formula	space group	system	theory	remark	result	expt.
W2SnMoS8	Pmm2	-	LDA	doubtful: it includes the strain energy of another functional's geometry	formation energy referenced to the P-6m2 phases of WMoS4 and WSnS4 92.95 meV per atom	-
rock-salt lead monoselenide	-	-	GW (G₀W₀@PBE)	-	calculated electronic band gap 0.7 eV	band gap 0.28 eV (direct)
digallium trisulfide (Ga2S3)	R-3c, No. 167	-	r2SCAN	-	mean atomic volume 18 A^3/atom	Ga2S3 (Cc): volume 21.34 Å³/atom (294 K, diffraction)
silicon(IV) oxide (SiO2)	Pna21, No. 33	(100)-oriented surface, 5.1 Å thick film	non-SCC DFTB (tight binding)	-	surface energy σ 0.9 J/m^2	SiO2 (amorphous): mean surface energy 0.27 J/m² (surface enthalpy)
ditantalum silicide (Ta2Si)	I4/mcm, No. 140	(101)-oriented surface, 7.9 Å thick film	LDA	-	electron work function 4.0 eV	-
ordered Sn0.5Si0.5O2	Fmmm, No. 69	-	TPSS	-	CBM effective mass 0.54 m_e	-
ordered Ge0.75Si0.25	P63mc, No. 186	-	LDA	-	mean atomic volume 22 A^3/atom	-
Ba4TiSn3O12	Im-3m	-	rigid-ion Morse (force field)	-	bulk elastic modulus 156 GPa	-
ordered In0.5Ga1.5NAs	Amm2, No. 38	neutral N-site vacancy (VN) (next to 4 Ga), vs. pure elements, 32 atoms/cell	PET-OMat-S (machine-learned potential)	-	formation energy 1.1 eV	-
ordered Sn0.5Ge0.5Bi2Te4	C2/m, No. 12	isolated sheet, 2 ML	HSE06@PBE	-	VBM depth below vacuum 5.0 eV	-
RuTiSr2O6	P4/mmm, No. 123	neutral O-site vacancy (VO) (next to 2 Ti), 30-atom simulation cell	PBE	-	mean outward displacement of first-shell atoms from the defect site 0.093 Å; largest displacement of a host atom 0.331 Å	-
Sn2AgIrHf2	R3m, No. 160	neutral Hf self-interstitial (Hf_i), 24-atom simulation cell	SCAN	doubtful	total spin moment per cell 2 μ_B	-
CuCo6	R-3m, No. 166	-	SevenNet-l3i5 (machine-learned potential)	-	arithmetic mean of the Voigt and Reuss shear moduli 72.30 GPa; Young's modulus (Voigt–Reuss–Hill average) 187.9 GPa; elastic modulus C11 290.9 GPa; elastic modulus C12 112.0 GPa; elastic modulus C13 67.16 GPa; elastic modulus C33 330.1 GPa	-
ordered TiSi0.875Ge0.125	C2/m, No. 12	Si-site Ga (GaSi) (site 2 of 5), substituted fraction x = 1/14	r2SCAN	doubtful: it includes the strain energy of another functional's geometry	energy of substitution 0.1 eV	-
ordered WS1.5Se0.5	P3m1, No. 156	neutral W-site vacancy (VW) (next to 6 S), vs. pure elements, 24 atoms/cell	rev-vdW-DF2	-	formation energy 6.1 eV	-
AgGaO2	P3m1	(11-20) surface, 4.8 Å film	PBE	doubtful: the cells may differ in a second way, such as a distortion that only some of them made, so their differences needn't come from the stated change	electron affinity χ 5.1 eV	-
In2CuPS2	I-4m2, No. 119	S-site As (AsS), doped with 10% arsenic	PBEsol	doubtful	total spin moment per cell 0.332 μ_B; largest local spin magnetic moment μ_spin 0.042 μ_B	-
AlNiF5	C2/m, No. 12	-	PBEsol	-	lattice parameter a 7.060 Å; length of lattice vector b 7.386 Å; lattice parameter c 3.506 Å	-
Nb5TaCN2	Cm, No. 8	-	r2SCAN	-	mean atomic volume 14 A^3/atom	-
Pt6FeMn	Fm-3m, No. 225	-	PET-OMat-S (machine-learned potential)	not the ground state	ΔH_f -0.3 eV atom⁻¹	-
CrWSi4	Cmmm, No. 65	-	PET-OMat-S (machine-learned potential)	-	ΔH_f -0.3 eV atom⁻¹	-
Nb2ZrN3	Amm2, No. 38	-	SCAN	-	DOS within ~0.4 eV of E_F 0.377 states/eV per atom	-
orthorhombic germanium(II) selenide	-	isolated sheet, number of layers: 1	LAK	-	calculated direct band gap 1.373 eV	GeSe (Pnma): smallest direct gap 1.52 eV (nanostructure, 4 layers, diffuse reflectance)
ZrTiTaN3	P3m1	V substituting for Ta, 1 in 4	PBEsol	-	energy of substitution 0.0 eV	-